Simulation summary

With revTPSS, we obtain for orthorhombic Cu1 Sb2 in Pnnm a density of electronic states g(E) within roughly 0.2 eV on either side of the Fermi level of 0.458 states/eV per atom.
Calculations on hexagonal Lu1 Na1 O2 in P6_3/mmc (at a pressure of 4 GPa) with DSH yield a calculated bandgap of 7.3 eV.
Calculations on orthorhombic Al2 Ga1 N4 Sc1 in Cmmm with DFT-r2SCAN yield a unit cell dimension a of 5.957 Å, a lattice constant b of 8.424 Å, a unit-cell edge length c of 3.002 Å, a mass per unit volume of 4.953 g/cm^3, a mean distance to the closest neighbouring atom of 2.088 Å and a minimum first-shell coordination distance d_min of Al of 2.107 Å.
With HSE06+D3, we obtain for trigonal Al2 Mg2 Se1 Te4 in P-3m1 a calculated bandgap of 1.6 eV.
As measured, unstrained NbAs (tetragonal NbAs-type, I41md) has a = 3.452, c = 11.673 Å (300 K, powder XRD). As measured, unstrained NbAs (tetragonal, I41md) has a density of 7.93 g/cm³. With DFT-r2SCAN, we obtain for NbAs in I41md (-1% biaxial strain in the (110) plane) a unit cell dimension a of 3.446 Å, a unit-cell edge length c of 11.67 Å, a mass per unit volume of 8.047 g/cm^3, a mean distance to the closest neighbouring atom of 2.601 Å, a minimum first-shell coordination distance d_min of As of 2.601 Å and a d_max from As to its first coordination shell of 2.633 Å.
With DFT-r2SCAN, we obtain for orthorhombic Ag2 Ca1 in Imma (-1.5% equibiaxial strain in (010)) a d_max from Ag to its first coordination shell of 3.408 Å and an out-of-plane strain normal to (010) of 1.325 %.
With DFT-PBEsol, we obtain for rhombohedral Au1 Ca1 Pd1 Zn1 in R3m a density of electronic states g(E) within roughly 0.2 eV on either side of the Fermi level of 0.359 states/eV per atom, a mean Fermi velocity ⟨vF⟩ of 8.030 10⁵ m/s, a VRH shear modulus G of 27.80 GPa, a polycrystalline Young's modulus (Hill) of 72.12 GPa, an elastic constant C11 of 137.3 GPa and an elastic constant C12 of 62.32 GPa.
With r2SCAN+SOC, we obtain for hexagonal N2 Ta1 W1 in P-6 a volume of 11 Å3/atom.
With DFT-r2SCAN, we obtain for tetragonal Cu1 Rh2 Si1 in P4/mmm a phonon-limited basal-plane resistivity at 300 K of 7.014 uOhm cm, a ρc (phonon-limited, 300 K) of 9.784 uOhm cm, an electron-phonon mass enhancement parameter λ of 0.177 and an electron mean free path at 300 K of 18.58 nm.
In experiments on Au3 Cu1 (disordered fcc (A1), Fm-3m), the resistivity is 2.3 μΩ cm (298 K, phonon part only, residual resistivity subtracted). With DFT-r2SCAN, we obtain for tetragonal Au3 Cu1 in P4/mmm a phonon-limited basal-plane resistivity at 300 K of 3.123 uOhm cm, a ρc (phonon-limited, 300 K) of 3.554 uOhm cm, an electron-phonon mass enhancement parameter λ of 0.220 and an electron mean free path at 300 K of 27.43 nm.
With DFT-r2SCAN, we obtain for monoclinic Al2 Cu1 I1 Se3 in Cm (at a pressure of 2 GPa) a static dielectric constant of 8.
With r2SCAN+SOC, we obtain for Al3InP2Sb2 in Cm a calculated bandgap of 0.8 eV.
Calculations on hexagonal C1 N2 O2 Y2 in P6_3/mmc with DFT-r2SCAN (remark: without LO-TO splitting) yield a highest phonon wavenumber at q = 0 (without LO–TO splitting) of 2230 cm-1.
Calculations on HfIr2Ga in I4/mmm (-2.4% biaxial strain in the (001) plane, other dimensions held) with DFT-HSE06 yield a softest optical mode frequency at q = 0 (negative if unstable) of 138.4 cm-1.
With r2SCAN+rVV10, we obtain for trigonal Al1 Si1 Te3 in P-31m (at the lattice parameters of InSiTe3) a calculated Eg (direct) of 1.571 eV.
With DFT-HSE06, we obtain for tetragonal Sb2 Ti5 W1 in P-4m2 (remark: doubtful: the average over energy may be far from the value at the Fermi level itself, and can even change the other way) a density of electronic states g(E) within roughly 0.2 eV on either side of the Fermi level of 1.000 states/eV per atom.
Calculations on monoclinic Cd1 Pb2 Se6 Sn3 in C2/m with DFT (LDA) yield a volume of 26 Å3/atom.
Calculations on rhombohedral Au4 W1 in R-3m with optB88-vdW yield a density of electronic states g(E) within roughly 0.2 eV on either side of the Fermi level of 0.535 states/eV per atom.
Calculations on rhombohedral niobium gallium carbide (Nb2GaC) in R3m with rev-vdW-DF2 yield a volume of 15 Å3/atom.
Calculations on cubic Ba1 In1 Mg1 Sr1 in F-43m with BEEF-vdW yield a volume of 38 Å3/atom.
Calculations on tetragonal Ag1 Ba1 Ga1 Sn2 in I4mm with DFT-PBEsol yield an elastic constant C33 of 78.28 GPa, an elastic constant C44 of 35.08 GPa, an orientationally averaged unscreened plasma frequency of 5.094 eV, a free-carrier plasma energy in the ab plane of 5.727 eV, a c-axis unscreened plasma energy of 3.499 eV and an orientationally averaged ρλ figure of merit of 16.82 10⁻¹⁶ Ω m².
With PBEsol+D3(BJ), we obtain for rhombohedral Br6 Ca2 K1 Na1 in R3 (at the lattice parameters of KNaSr2Br6) a calculated bandgap of 4.2 eV.
Calculations on zinc-blende beryllium sulfide in F-43m (-2% axial strain in the [110] direction) with PET-OMat-S+D3(BJ) (machine-learned potential) yield a lattice thermal conductivity (κxx + κyy + κzz)/3 at 300 K of 230.8 W/(m·K) and an isotopically pure lattice thermal conductivity κ_pure at 300 K, averaged over x, y and z of 258.0 W/(m·K).
Calculations on trigonal Mo1 Se3 Te1 Zr1 in P3m1 with r2SCAN+rVV10 yield a density of electronic states g(E) within roughly 0.2 eV on either side of the Fermi level of 0.339 states/eV per atom.